DFT results

FeCo3PtNi3 in P4mm, #99, +2% axial strain in the [001] direction by DFT (PBE) -> volume per atom 11.7 Å³ per atom
CaPtCdSn in Amm2, #38, (010) plane strained biaxially by +3% by MACE-MPA-0 (machine-learned potential) -> volume per atom 23.4 Å³ per atom
Co4GeSi3 in R3, #146, external pressure of 6 GPa by DFT (PBE) -> volume per atom 11.0 Å³ per atom
MoTiS4 in P-3m1, #164 by GFN1-xTB (tight binding) (remark: doubtful: it relaxed to a cell whose proportions differ from the given one's by over 8%) -> volume per atom 17.6 Å³ per atom
BaPbZrNbO6 in P4mm, #99 by DFT (PBE) -> volume per atom 14.4 Å³ per atom
LiCaBr3 in Pm-3m by DFT (r2SCAN) -> volume per atom 35.9 Å³ per atom
Na3LiBr4 in P-43m by DFT (LDA) -> volume per atom 29.9 Å³ per atom
Pt in Fm-3m by PET-OMAD-S (machine-learned potential) -> volume per atom 15.0 Å³ per atom [measured: volume 15.09 Å³/atom (diffraction)]